{"compound": "monoclinic Ca5SrP3At3", "space_group": "Cm", "system": "under 4.5 GPa pressure", "method": "PET-MAD-S 1.6 (machine-learned potential)", "volume per atom [A^3/atom]": 29}
{"compound": "orthorhombic MoTa5", "space_group": "Cmmm", "method": "rev-vdW-DF2", "volume per atom [A^3/atom]": 18}
{"compound": "ZrNbW2C2", "space_group": "Pm", "method": "SevenNet-0 (machine-learned potential)", "volume per atom [A^3/atom]": 14}
{"compound": "tetragonal AgNiCo", "space_group": "I4mm", "method": "PBEsol", "volume per atom [A^3/atom]": 13}
{"compound": "monoclinic Ga2MgS2Te2", "space_group": "C2", "method": "MACE-MPA-0 (machine-learned potential)", "volume per atom [A^3/atom]": 28}
{"compound": "HgZn4Te5", "space_group": "I-4m2", "system": "at 8 GPa", "method": "r2SCAN", "volume per atom [A^3/atom]": 26}
{"compound": "PtNi2Cu3", "space_group": "P-6m2", "method": "r2SCAN", "volume per atom [A^3/atom]": 12}
{"compound": "rhombohedral AlSc2Ga2N5", "space_group": "R3m", "system": "under 6 GPa pressure", "method": "PET-OMat-S (machine-learned potential)", "volume per atom [A^3/atom]": 10}
{"compound": "tetragonal Ag4HfSc", "space_group": "P4/mmm", "method": "r2SCAN", "volume per atom [A^3/atom]": 18}
{"compound": "tetragonal SnTaBa2O6", "space_group": "P4/mmm", "system": "under 8 GPa pressure", "method": "r2SCAN", "volume per atom [A^3/atom]": 14}
{"compound": "tetragonal VP", "space_group": "I41md", "method": "r2SCAN", "volume per atom [A^3/atom]": 13, "expt.": "VP (P63/mmc): volume 13.62 Å³/atom (diffraction)"}
{"compound": "orthorhombic MgCa2PAs", "space_group": "Cmc21", "method": "r2SCAN", "volume per atom [A^3/atom]": 25}